Calculated properties

At the HSE06 hybrid DFT level, CaLa₂TiO₆ [C2/m] shows a volumetric mass density of 5.674 g/cm3, an average nearest-neighbour interatomic distance of 2.069 Å, a length of lattice vector a of 9.887 Å, a lattice parameter b of 5.708 Å, a cell length c of 5.753 Å and an angle between the a and c axes of the conventional cell of 123.7 degrees. At the r2SCAN meta-GGA level, Zr4TiGa [P4/mmm] shows a volumetric mass density of 6.400 g/cm3, an average nearest-neighbour interatomic distance of 2.986 Å, a length of lattice vector a of 3.131 Å, a cell length c of 12.77 Å and an avg. NN distance at the Ga site (12 neighbors) of 3.002 Å. At the r2SCAN meta-GGA level, CsCl-type LiAu [Pm3̄m] (1/1 SL) shows a volumetric mass density of 11.44 g/cm3, an average nearest-neighbour interatomic distance of 2.679 Å, a length of lattice vector a of 3.093 Å, an average distance from Li to its 8 nearest neighbors of 2.679 Å and an average distance from Au to its 8 nearest neighbors of 2.679 Å. According to HSE06+D3, TiAs2O6F2 [P-3m1] has a volumetric mass density of 3.517 g/cm3, an average nearest-neighbour interatomic distance of 1.686 Å, a length of lattice vector a of 5.466 Å, a cell length c of 6.052 Å and an avg. NN distance at the Ti site (6 neighbors) of 1.923 Å. At the DFT (PBEsol) level, ordered Ta₀.₅Nb₀.₅Ni [P4/mmm] shows a volumetric mass density of 11.76 g/cm3, an average nearest-neighbour interatomic distance of 2.675 Å, a length of lattice vector a of 2.721 Å, a cell length c of 7.463 Å and an avg. NN distance at the Ni site (13 neighbors) of 2.771 Å. At the r2SCAN meta-GGA level, MgSnPbTe₃ [Imm2] shows a volumetric mass density of 6.457 g/cm3, an average nearest-neighbour interatomic distance of 3.057 Å, a length of lattice vector a of 4.435 Å, a lattice parameter b of 6.358 Å, a cell length c of 13.37 Å and an avg. NN distance at the Mg site (6 neighbors) of 3.062 Å. At the rVV10 level, Sn3VS7Te [P3m1] shows a volumetric mass density of 4.470 g/cm3, an average nearest-neighbour interatomic distance of 2.593 Å, a length of lattice vector a of 3.700 Å, a cell length c of 23.79 Å and an avg. NN distance at the V site (3 neighbors) of 2.384 Å. At the r2SCAN meta-GGA level, Sr₃Al₂S₆ [I4/mmm] shows a volumetric mass density of 3.299 g/cm3, an average nearest-neighbour interatomic distance of 2.494 Å, a length of lattice vector a of 4.625 Å, a cell length c of 23.96 Å and an average S-site bond length (first coordination sphere) of 2.356 Å. At the DFT (PBEsol) level, BaPdSn [P6₃/mmc] shows a volumetric mass density of 6.817 g/cm3, an average nearest-neighbour interatomic distance of 2.955 Å, a length of lattice vector a of 4.562 Å, a cell length c of 9.798 Å and an avg. NN distance at the Pd site (3 neighbors) of 2.634 Å. According to DFT (PBEsol), GdNiAs [P6₃/mmc] has a volumetric mass density of 8.960 g/cm3, an average nearest-neighbour interatomic distance of 2.556 Å, a length of lattice vector a of 4.029 Å, a cell length c of 7.670 Å and an avg. NN distance at the Gd site (12 neighbors) of 3.015 Å. At the r2SCAN meta-GGA level, Hf₂TaNbSiGe [C2/c] shows a volumetric mass density of 11.26 g/cm3, an average nearest-neighbour interatomic distance of 2.737 Å, a length of lattice vector a of 5.422 Å, a lattice parameter b of 14.68 Å, a cell length c of 5.422 Å and an angle between the a and c axes of the conventional cell of 91.10 degrees. According to r2SCAN meta-GGA, ZrCo2In [Immm] has a volumetric mass density of 8.795 g/cm3, an average nearest-neighbour interatomic distance of 2.708 Å and an average distance from In to its 8 nearest neighbors of 2.708 Å. According to r2SCAN meta-GGA, Sr₂SiO₄ [P2₁/m] has a volumetric mass density of 4.284 g/cm3, an average nearest-neighbour interatomic distance of 1.882 Å, a length of lattice vector a of 5.542 Å, a lattice parameter b of 5.695 Å, a cell length c of 6.951 Å and an angle between the a and c axes of the conventional cell of 109.1 degrees. In experiments on Sr2SiO4 (phase not stated), the density is 4.5 g/cm³. According to r2SCAN meta-GGA, SrPdSn3 [I4mm] has a volumetric mass density of 6.940 g/cm3, an average nearest-neighbour interatomic distance of 2.827 Å, a length of lattice vector a of 4.821 Å, a cell length c of 11.33 Å and an average Sn-site bond length (first coordination sphere) of 3.097 Å. In experiments on it, a = 4.793 Å (X-ray powder diffraction). According to r2SCAN meta-GGA, ZrRhBi [F-43m] (+2% biaxial strain in the (001) plane) has a volumetric mass density of 9.954 g/cm3, an average nearest-neighbour interatomic distance of 2.796 Å, a minimum distance from Rh to its nearest neighbors of 2.796 Å, a longest Rh bond length in the first coordination shell of 2.796 Å and a strain along the (001) plane normal of -1.663 %. At the r2SCAN meta-GGA level, InAl2Ga3N6 [P1] shows a volumetric mass density of 5.491 g/cm3, an average nearest-neighbour interatomic distance of 1.920 Å, a length of lattice vector a of 5.201 Å, a lattice parameter b of 5.567 Å, a cell length c of 5.569 Å and an average distance from Ga to its 4 nearest neighbors of 1.959 Å. At the r2SCAN meta-GGA level, CuGaSn₂O₆ [R3] shows a volumetric mass density of 6.859 g/cm3, an average nearest-neighbour interatomic distance of 2.007 Å, a length of lattice vector a of 5.311 Å, a cell length c of 13.88 Å and an avg. NN distance at the Ga site (6 neighbors) of 2.029 Å. At the r2SCAN meta-GGA level, Zr₂TaN₃ [Immm] shows a volumetric mass density of 9.743 g/cm3, an average nearest-neighbour interatomic distance of 2.238 Å, a length of lattice vector a of 3.189 Å, a lattice parameter b of 4.521 Å, a cell length c of 9.586 Å and an avg. NN distance at the Ta site (6 neighbors) of 2.237 Å. According to r2SCAN meta-GGA, BaSiF6 [R-3] has a volumetric mass density of 4.288 g/cm3, an average nearest-neighbour interatomic distance of 1.825 Å, a length of lattice vector a of 5.153 Å, a cell length c of 14.12 Å and an avg. NN distance at the Ba site (6 neighbors) of 2.765 Å. Experimentally, BaSiF6 (R-3m) has a density of 4.29 g/cm³ (294 K). At the r2SCAN meta-GGA level, VW₂ [P3̄m1] shows a volumetric mass density of 15.44 g/cm3, an average nearest-neighbour interatomic distance of 2.685 Å, a length of lattice vector a of 4.380 Å, a cell length c of 2.709 Å and an avg. NN distance at the W site (8 neighbors) of 2.692 Å. At the DFT (PBEsol) level, LaMn₂AlGaSi [P4mm] shows a volumetric mass density of 6.000 g/cm3, an average nearest-neighbour interatomic distance of 2.412 Å, a length of lattice vector a of 4.190 Å, a cell length c of 5.888 Å and an avg. NN distance at the Si site (4 neighbors) of 2.174 Å. At the r2SCAN meta-GGA level, Ca₂In₂I₅Cl [Amm2] shows a volumetric mass density of 4.252 g/cm3, an average nearest-neighbour interatomic distance of 3.050 Å, a length of lattice vector a of 11.08 Å, a lattice parameter b of 4.540 Å, a cell length c of 15.22 Å and an average distance from Cl to its 2 nearest neighbors of 2.728 Å. According to r2SCAN meta-GGA, HfO₂ [C2/m] has a volumetric mass density of 8.038 g/cm3, an average nearest-neighbour interatomic distance of 1.991 Å, a length of lattice vector a of 13.13 Å, a lattice parameter b of 3.963 Å, a cell length c of 6.994 Å and an angle between the a and c axes of the conventional cell of 107.1 degrees. Experimentally, HfO2 (phase not stated) has a density of 10.2 g/cm³. At the r2SCAN+D3(BJ) level, TaO₂ [P3̄m1] shows a volumetric mass density of 9.463 g/cm3, an average nearest-neighbour interatomic distance of 2.066 Å, a length of lattice vector a of 3.028 Å, a cell length c of 4.706 Å and an avg. NN distance at the Ta site (6 neighbors) of 2.066 Å. In experiments on TaO2 (tetragonal, P42/mnm), the density is 10 g/cm³ (298 K).